Simulation summary

[DFT (r2SCAN)] CdSc2O4 (Fd-3m): ρ = 4.86 g cm⁻³, E_hull (compound itself excluded from the hull) = 2 meV/atom, E_coh per atom = 6.04 eV atom⁻¹
[DFT (r2SCAN)] orthorhombic Ti3SnO (Cmcm, no. 63): volume per atom = 14.8 Å³/atom
[DFT (r2SCAN)] BiGaO4 (P2/c), (021) surface (remark: may be polar): surface energy σ = 1.22 J/m2
[DFT (r2SCAN)] tetragonal YCo2Ge2 (I4/mmm, no. 139), no spin: bulk modulus B = 140 GPa
[r2SCAN+U] YMn2O5 (Pbam): ρ = 5.28 g cm⁻³, E_hull (compound itself excluded from the hull) = -46 meV/atom
[DFT (r2SCAN)] orthorhombic YCo2Ga3 (Cmcm, no. 63): formation energy per atom = -0.41 eV atom⁻¹
[HSE06, with r2SCAN's spin-orbit correction] orthorhombic Sc2TeSe2 (Immm, no. 71): computed energy gap of the cell's light-absorbing material = 1.29 eV
[G0W0 with spin-orbit coupling] orthorhombic calcium zirconate: computed energy gap = 6.26 eV
[DFT (r2SCAN)] cubic ScAu2In (Fm-3m, no. 225): net spin moment = 0.00 Bohr magnetons per atom
[HSE06+D3] orthorhombic arsenic(III) chloride (P2_12_12_1, no. 19): computed E_g (direct) = 5.36 eV, ρ = 2.69 g cm⁻³, E_hull (compound itself excluded from the hull) = -295 meV/atom
[the relaxation of a second structure type (r2SCAN+rVV10)] rock salt strontium sulfide (Fm-3m, no. 225): change in DFT band gap on going to the zinc-blende structure = 0.52 eV, volumetric change ΔV/V on adopting the sphalerite (B3) structure = 33.9 %
[DFT (r2SCAN)] NiAs-type platinum monobismuthide(10-10): workfunction = 4.16 eV
[r2SCAN+U] triclinic FeZrF6 (P-1, no. 2): volume per atom = 15.5 Å³/atom
[DFT (r2SCAN)] GdFeB4 (Pbam): maximum local moment m_max = 6.96 μB, magnetization = 1.09 T, spin polarization ratio at the Fermi energy (absolute value) = 21 %, min(E_non-FM) − E_FM = -28 meV per magnetic atom
[a test of r2SCAN+U's magnetic order (no splitting calculated)] pyrochlore Lu2V2O7 (remark: not an altermagnet): average altermagnetic splitting ⟨ΔE⟩ from HSE06 = 0.000 eV
[DFT (r2SCAN)] Mn2Ga5 (P4/mbm) (remark: the magnetic order is undecided): maximum local moment m_max = 2.87 μB, magnetization = 0.58 T, spin polarization ratio at the Fermi energy (absolute value) = 27 %, min(E_non-FM) − E_FM = 1 meV per magnetic atom [measured: ordered moment 1.777 μB (for Mn, neutron diffraction), saturation moment per atom 0.3871 μB (magnetisation measurement)]
[DFT (r2SCAN)] hexagonal HfTi3 (P6_3/mmc, no. 194): volume per atom = 18.6 Å³/atom
[DFT (r2SCAN)] monoclinic cesium superoxide (C2/m, no. 12): bulk modulus B = 20 GPa
[a learned potential, quasi-harmonic to first order, on a structure that the potential relaxed and DFT didn't] spinel ZnGa2O4 (Fd-3m): mean linear thermal expansivity at 300 K calculated with a machine-learned force field (MLFF) = 6.2 ppm/°C, MLIP-predicted mean CLTE, 300 K to 1000 K = 7.7 ppm/°C, average Grüneisen parameter at 300 K from a machine-learning potential = 1.23, constant-volume temperature derivative of pressure at 300 K from a machine-learned force field = 3.67 MPa/K, MLIP-predicted coefficient of thermal expansion α_a at 300 K = 6.2 ppm/°C, α_b (300 K, MLIP) = 6.2 ppm/°C
[HSEsol] cubic magnesium iron hydride (Fm-3m, no. 225): volume per atom = 7.0 Å³/atom [measured: volume 7.38 Å³/atom (diffraction)]
[DFT (r2SCAN)] Zr2Co5AlB2 (P4/mbm): net spin moment = 0.16 Bohr magnetons per atom
[DFT (r2SCAN)] SrAs2S4 (P1): bulk modulus B = 22 GPa
[the RPA on the volume (on r2SCAN's orbitals)] olivine LiCaAsO4: V_RPA = 12.95 Å³/atom
[DFT (r2SCAN)] Fe2Co3Si (P-3m1): volume per atom = 11.2 Å³/atom
[DFT (r2SCAN)] B2 YIr (Pm-3m) (remark: the magnetic order is undecided): net spin moment = 0.00 Bohr magnetons per atom
[DFT (r2SCAN)] orthorhombic V3Cr2B6(101) (Cmmm, no. 65), no spin: surface energy σ = 3.06 J/m2
[DFT (r2SCAN)] tetragonal YFe4Ge2 (P4_2/mnm, no. 136), no spin: volume per atom = 13.7 Å³/atom
[DFT (r2SCAN)] rhombohedral NiB4 (R-3m, no. 166): bulk modulus B = 258 GPa
[DFT (r2SCAN)] FeB-type lanthanum monosilicide (Pnma, no. 62): bulk modulus B = 70 GPa
[r2SCAN+U] tetragonal Ti2VO6 (P4_2/mnm, no. 136): volume per atom = 10.2 Å³/atom
[r2SCAN+U] orthorhombic distrontium cuprate (Immm, no. 71): maximum local moment m_max = 0.53 μB, magnetization = 0.00 T, min(E_non-FM) − E_FM = -175 meV per magnetic atom [measured: ordered moment 0.06 μB (orthorhombic chain cuprate, single crystal, for Cu, muon spin rotation and neutron diffraction)]
[the RPA on the bulk modulus (on r2SCAN's orbitals)] orthorhombic MoRhP (Pnma, no. 62): B_0 (RPA) = 256 GPa